DFT results

GFN1-xTB (tight binding) predicts that Co$_{3}$NiSi$_{8}$ (space group I4/mmm) has a volume of 13.9 Å3/atom.
PBEsol gives O$_{5}$TaV (space group Pmc2$_{1}$) a volume of 11.8 Å3/atom. Experimentally, O5TaV (Pnma) has a volume of 16.19 Å³/atom (diffraction).
r2SCAN predicts that tetragonal strontium disilicide has a volume of 22.8 Å3/atom. When it is measured, the volume is 22.63 Å³/atom (diffraction).
PET-OMat-S+D3(BJ) (machine-learned potential) gives Cd$_{6}$STe$_{6}$Zn (space group Cm) (+0.5% biaxial strain in the (100) plane) a volume of 32.3 Å3/atom.